| compound | space group | system | functional | remark | highest-frequency Γ mode without LO–TO splitting [cm-1] | expt. |
|---|---|---|---|---|---|---|
| GaNaSe2 | No. 140 | on the lattice of NaGaTe2 | PBEsol | without LO-TO splitting | 256 | - |
| SnGa<sub>2</sub>Co<sub>6</sub>Mn<sub>3</sub> | P-3m1 | - | MACE-MPA-0 (machine-learned potential) | without LO-TO splitting | 245 | - |
| LaBa<sub>2</sub>SbO<sub>6</sub> | R-3 | (0001) biaxial strain, ε = +1% | r2SCAN | without LO-TO splitting | 708 | - |
| potarite (PdHg) | P4/mmm | +4.5% biaxial strain in the (001) plane, other dimensions held | PET-OMat-S (machine-learned potential) | without LO-TO splitting | 110 | - |
| MgZn3S4 | P3m1 | +1% biaxial strain in the (0001) plane | PBEsol | without LO-TO splitting | 382 | - |
| NaCl-type CsBr | - | - | PBEsol | without LO-TO splitting | 72 | CsBr (Pm-3m): highest zone-centre phonon 76.39 cm⁻¹ (measured phonon dispersion) |
| CuPt-ordered GaInSb<sub>2</sub> | - | at a pressure of 2 GPa | PBEsol | without LO-TO splitting | 217 | - |
| MoW<sub>3</sub>Te<sub>8</sub> | Pmm2 | - | MACE-MPA-0+D3(BJ) (machine-learned potential) | without LO-TO splitting | 250 | - |